[evGW0] tetragonal silicon(IV) sulfide: computed bandgap = 4.85 eV
[DFT-r2SCAN] monoclinic tungstia in P2₁/c, neutral O vacancy (V(O)): change in net magnetic moment per vacancy = 0.00 μ_B
[DFT-HSE06] orthorhombic Cr₂SnTeO₈ in Cmmm: maximum atomic magnetic moment μ_max = 2.43 μ_B, magnetization = 0.00 T, magnetic energy difference ΔE = E_other − E_FM (lowest-energy other order) = -6 meV per magnetic atom
[r²SCAN+rVV10] tetragonal AgMg₂AlSe₄ in I-42m: (001) surface energy (lowest-energy termination) = 0.606 J m-2
[DFT-HSE06] tausonite (strontium titanium trioxide): optical dielectric constant = 5.07, lowest zone-centre optical mode frequency = -107 1/cm, maximum zone-center phonon frequency with LO-TO splitting = 782 1/cm [measured: electronic permittivity 5.1 (cubic perovskite, single crystal, ellipsometry)]
[DFT-HSE06] monoclinic La₄AuI₅ in C2/m: computed bandgap = 0.00 eV
[DFT-r2SCAN] W2N3 in Cm, dilute As solute: enthalpy of solution of As substituting for N = 2.09 eV, enthalpy of solution of As substituting for N at the solubility limit = 2.20 eV, ΔV per As-for-N substitution = 7.1 Å³
[DFT-r2SCAN] trigonal Ti₂SnO₆ in P-31m: V/N = 10.8 Å³/atom
[PBE0] zircon-type neodymium chromate(V) (remark: 4f levels left out): computed bandgap = 3.05 eV
[DFT-r2SCAN] rhombohedral BaSrO₂ in R-3m, C in an interstitial position (Cᵢ) (remark: with one O atom pushed out of its site): interstitial carbon binding energy = -4.15 eV, partial atomic volume of a single added C atom = 20.1 Å³
[r²SCAN+rVV10] tetragonal Cu₂BeSiTe₄ in I-4, neutral Si vacancy (V(Si)), Si-rich: formation enthalpy = 1.74 eV
[r²SCAN+rVV10] tetragonal Al₂SbAs in P-4m2: bulk modulus = 66 GPa
[DFT-r2SCAN] monoclinic Hf₄NiGe₄ in C2/m: E_f = -0.69 eV/atom
[DFT-r2SCAN] monoclinic Li₅GaGe₂O₈ in Pc: bulk modulus = 82 GPa
[RPBE] chalcopyrite copper gallium ditelluride, (110) facet (remark: on (110), C nearest to Ga, O to Ga and Te): RPBE energy of CO₂ fragments coadsorbed on neighboring sites = 2.14 eV
[r²SCAN+rVV10] triclinic Ag₃CdSi₂AsSe₅ in P1, no spin: V/N = 24.6 Å³/atom